Within LDA, Sn₂Sb₂Te₃S₂ (Cm) (under biaxial strain of -3% in the (100) plane) is found to have an average volume per atom of 27.7 Å^3/atom.
CeCoSb₂ (P4/nmm) (FM configuration) was studied in GGA-PBEsol, where its cell length a equals 4.315 Å, its lattice parameter c equals 9.361 Å, its calculated density equals 8.434 g cm⁻³ and its ⟨d_NN⟩ equals 2.803 Å.
HgBr₂ (Cmc2₁) was studied in r2SCAN+D3(BJ), where its average volume per atom equals 32.2 Å^3/atom. Experimentally, it has a volume of 32.73 Å³/atom (diffraction).
Within GGA-PBEsol, Nb2NiBi (P21/m) is found to have a lowest optical-branch frequency at the BZ center (negative for an imaginary mode) of 44.21 cm⁻¹.
BeSe₂ (Pnnm) was studied in r2SCAN-L, where its formation energy equals -0.27 eV atom⁻¹.
Within GGA-PBEsol, LuCuO₂ (R3̄m) (remark: doubtful) is found to have a m_h* (harmonic average over directions) of 1.382 m₀.
Within SevenNet-0+D3(BJ) (machine-learned potential), C₆ClI₂N₃O₆ (C2) is found to have a formation energy of -0.06 eV atom⁻¹.
Zr₈Rh (I4/mmm) was studied in r²SCAN (remark: doubtful), where its density of electronic states g(E) within roughly 0.2 eV on either side of the Fermi level equals 1.339 states/eV per atom.
BaScP₂O₈ (P3̄m1) was studied in MACE-MPA-0 (machine-learned potential), where its average volume per atom equals 15.7 Å^3/atom.
Within HSE, Ca₂TaHfO₆ (R3) is found to have a density of electronic states g(E) within roughly 0.2 eV on either side of the Fermi level of 0.264 states/eV per atom.
MoPt2 (Immm) (-1% biaxial strain in the (010) plane) was studied in MEAM (force field), where its average volume per atom equals 14.8 Å^3/atom. Experimentally, unstrained MoPt2 (Immm) has a volume of 14.77 Å³/atom (diffraction).
Within MACE-MPA-0 (machine-learned potential), NiPt₃Te₄ (Fmmm) (+3% biaxial strain in (001), no Poisson relaxation) is found to have a strain energy of 19.61 meV per atom and a mean in-plane stress (negative in compression) of 3.728 GPa.